Calculated properties

α-TiO (#12), +2% equibiaxial strain in (001), other strain components zero | DFT (r2SCAN) (remark: doubtful) | density of states within about 0.2 eV of the Fermi level 0.274 states/eV per atom
Pt3NiGeSi3 (#6), at a pressure of 16 GPa | DFT (PBE) | density of states within about 0.2 eV of the Fermi level 0.252 states/eV per atom
ordered Zr0.5Ti0.5Cl4 (#3), +1.5% isotropic strain within the (001) plane | r2SCAN+D3(BJ) | longest distance from Ti to its first shell of neighbours 2.574 Å | strain normal to the (001) plane -0.526 %
tin oxide SnO2 (#137) | DFT (PBE) (remark: doubtful: the cell is unstable against strain in DFT) | elastic constant C11 237.3 GPa | elastic constant C12 217.7 GPa | elastic constant C13 71.65 GPa | elastic constant C33 191.1 GPa | elastic constant C44 -4.51 GPa
Ni4AgCuIn2 (Pm) | PET-OMat-S (machine-learned potential) (remark: without LO-TO splitting) | highest zone-center phonon frequency 231 cm⁻¹
half-Heusler HfCoBi | DFT (r2SCAN) | formation energy -0.35 eV per atom
In3AsSb2 (#156) | DFT (PBE) (remark: doubtful) | density of states within about 0.2 eV of the Fermi level 0.041 states/eV per atom
ordered In0.375Ga0.625Se, sheet | r2SCAN+D3(BJ) | theoretical band gap 2.44 eV
double perovskite Ba2ScTaO6 (Fm-3m) | DFT (PBEsol) | mean electron effective mass 0.55 electron masses
Sc-V-Pt-Cu compound Sc2V2PtCu (#123), at a pressure of 8 GPa | DFT (PBEsol) | volume 15.1 Å³ per atom
Ta2Nb4C3 (P-3m1), +0.75% uniaxial strain along [1-100] | rev-vdW-DF2 | energy relative to the unstrained cell 0.798 meV/atom | uniaxial stress, positive in tension 2.232 GPa
Ga2InP3 (P3m1), -2.25% biaxial strain in the (0001) plane, other dimensions held | GW (G0W0@PBE) | theoretical smallest direct gap 1.899 eV
ferroelectric LiNbO3 (#161), under uniaxial strain of -0.5% in the [1-100] direction | PET-MAD-S 1.6 (machine-learned potential) | volume 10.5 Å³ per atom [measured: unstrained LiNbO3 (R3c): volume = 10.63 Å³/atom (293 K, diffraction)]
In3As2Sb (#1), +2.25% isotropic strain within the (010) plane | DFT (r2SCAN) | energy relative to the unstrained cell 9.773 meV/atom | mean in-plane stress, positive in tension 2.237 GPa
lithium lanthanum tin oxide LiLaSn2O6 (#121) | RPBE | theoretical smallest direct gap 2.373 eV
H2TeO4 (#19), -2.25% equibiaxial strain in (001), other strain components zero | r2SCAN+D3(BJ) (remark: doubtful) | hole mass (harmonic mean over directions) 4.976 m_e
Mn-Fe-Co-Pd compound MnFeCoPd (#25), in the unit cell of MnFeCoNi | RPBE | density of states within about 0.4 eV of the Fermi level 1.067 states/eV per atom | largest spin moment on one atom 2.309 μB
ordered Sn0.5Si0.5C (#186), P3m1 ordered phase, 50% dissimilar pairs | PET-OMAD-S+D3(BJ) (machine-learned potential) | energy relative to the P3m1 order with 25% unlike pairs -4.310 meV/atom
CoCu2Al2 (R3m) | SevenNet-l3i5 (machine-learned potential) | volume 12.9 Å³ per atom
Mn-Co-Ni compound MnCo2Ni (#51) | DFT (PBE) | longest distance from Mn to its first shell of neighbours 2.535 Å
Sn2S2SeTe (#156), under uniaxial strain of -0.5% in the [0001] direction | r2SCAN+D3(BJ) | density of states within about 0.4 eV of the Fermi level 0.219 states/eV per atom
SnSi3 (P-4m2) | SevenNet-0 (machine-learned potential) | lowest optical phonon at the zone centre (negative if imaginary) 125.2 cm⁻¹
zinc-blende AlAs (F-43m), at 2 GPa | GW (G0W0@PBE) | theoretical band gap 2.02 eV [measured: AlAs (F-43m) at ambient pressure: band gap = 2.16 eV (298 K)]
Ni4GeSi3 (Pm) | LAK | theoretical band gap 0.00 eV